{"compound": "TaPd6Zn", "space_group": "P4/mmm, #123", "method": "r2SCAN+SOC", "computed bandgap energy [eV]": 0.0}
{"compound": "C18H10Cl2O2S2", "space_group": "P-1, #2", "system": "under 0.5 GPa", "observed": "C18H10Cl2O2S2 (P-1) at ambient pressure: optical gap 2.08 eV (295 K, optical spectroscopy)", "method": "vdW-DF-cx", "computed bandgap energy [eV]": 1.3}
{"compound": "ordered Mg0.6Hg0.4Se", "space_group": "R3m, #160", "method": "HSE06", "computed bandgap energy [eV]": 1.0}
{"compound": "CO2 phase I", "system": "under 1.5 GPa", "method": "DD-RSH-CAM", "computed bandgap energy [eV]": 12.5}
{"compound": "Ba2MnO3", "space_group": "P-3m1, #164", "system": "under 4 GPa", "method": "HSE03", "computed bandgap energy [eV]": 2.2}
{"compound": "AuAg2SnBi", "space_group": "P3m1, #156", "system": "in the AuIn2SnBi lattice", "method": "HSE06", "computed bandgap energy [eV]": 0.0}
{"compound": "CdHg3Se2Te2", "space_group": "Cmm2, #35", "method": "B1WC", "remark": "doubtful: the k-mesh, or the interpolation on it, may be too coarse", "computed bandgap energy [eV]": 0.4}
{"compound": "Cs2InBiI6", "space_group": "R3, #146", "system": "strained +2.25% in shear between [1-100] and [0001]", "method": "PBEsol", "remark": "doubtful: the cells may differ in a second way, such as a distortion that only some of them made, so their differences needn't come from the stated change", "computed bandgap energy [eV]": 0.4}
{"compound": "RbCaVI2Cl4", "space_group": "C2", "system": "spins alternating (001) planes", "method": "HSE06", "computed bandgap energy [eV]": 2.7}
{"compound": "KNa2Au3AsP", "space_group": "P1, #1", "method": "HSE06", "computed bandgap energy [eV]": 0.6}
{"compound": "Hg4SnS5", "space_group": "R-3m, #166", "system": "in the Pb4SnS5 lattice", "method": "r²SCAN", "computed bandgap energy [eV]": 0.0}
{"compound": "Ag3InSe2", "space_group": "R32, #155", "method": "HSE06", "computed bandgap energy [eV]": 0.0}
{"compound": "SbCl5", "space_group": "P2_1/c, #14", "system": "under 2 GPa", "method": "HSE06+D3(BJ)", "computed bandgap energy [eV]": 3.0}
{"compound": "Sr2CaSe3", "space_group": "Cmcm, #63", "system": "strained +2.25% in shear between [001] and [010]", "method": "LDA", "computed bandgap energy [eV]": 1.9}
{"compound": "Lu2SSe2", "space_group": "Immm, #71", "system": "uniaxial strain ∥ [001]: -1%", "method": "HSE06", "computed bandgap energy [eV]": 1.8}
{"compound": "TiCu6Al5", "space_group": "Cmmm, #65", "method": "HSE06", "computed bandgap energy [eV]": 0.0}
{"compound": "CsMnFeO6", "space_group": "P312, #149", "method": "HSE06", "computed bandgap energy [eV]": 0.6}
{"compound": "Zr3Se2", "space_group": "I4/mmm, #139", "system": "under 3 GPa", "method": "LDA", "computed bandgap energy [eV]": 0.0}
{"compound": "SiGe7", "space_group": "P-4m2", "system": "at 4.5 GPa", "method": "HSE06", "computed bandgap energy [eV]": 0.8}
{"compound": "C5H8F4N2O", "space_group": "C2/c, #15", "method": "rVV10", "computed bandgap energy [eV]": 3.6}
{"compound": "Ca3SnF2", "space_group": "Cmcm, #63", "system": "under 1 GPa", "method": "HSE06", "computed bandgap energy [eV]": 1.5}
{"compound": "NbHf2Se2Te4", "space_group": "P3m1, #156", "method": "HSE06", "computed bandgap energy [eV]": 0.0}
{"compound": "PdPbS2Te", "space_group": "C2/m, #12", "method": "vdW-DF-C09", "computed bandgap energy [eV]": 0.2}
{"compound": "wurtzite InSb", "observed": "InSb (ZnS type, F-43m): band gap 0.17 eV (298 K)", "method": "LDA", "computed bandgap energy [eV]": 0.0}
{"compound": "Ru3Co2Al5", "space_group": "R-3m, #166", "system": "under 3 GPa", "method": "OFR2", "computed bandgap energy [eV]": 0.0}
{"compound": "LaYO3", "space_group": "P3m1", "method": "HSE06", "computed bandgap energy [eV]": 5.6}
{"compound": "Bi3InSe6", "space_group": "R3m, #160", "observed": "Bi1.5In0.5Se3 (alloy, R-3m): band gap 0.6 eV (film, optical)", "method": "r2SCAN+D3(BJ)", "computed bandgap energy [eV]": 0.8}
{"compound": "Ga2AlB2As5", "space_group": "Cm", "method": "revPBE0", "computed bandgap energy [eV]": 2.0}
{"compound": "Y3Sc2SiTe5", "space_group": "C2/m, #12", "system": "(010) in-plane biaxial strain of -0.8%", "method": "HSE06", "computed bandgap energy [eV]": 0.0}
{"compound": "Lu2NbVO8", "space_group": "C2, #5", "method": "HSE06", "computed bandgap energy [eV]": 4.2}
{"compound": "M-Nb2O5", "space_group": "I4/mmm, #139", "observed": "Nb2O5 (phase not stated): band gap 3.4 eV (n-type)", "method": "r2SCAN0", "computed bandgap energy [eV]": 3.8}
{"compound": "C7H5Br2NO2", "space_group": "P-1, #2", "method": "r2SCAN+SOC", "computed bandgap energy [eV]": 2.9}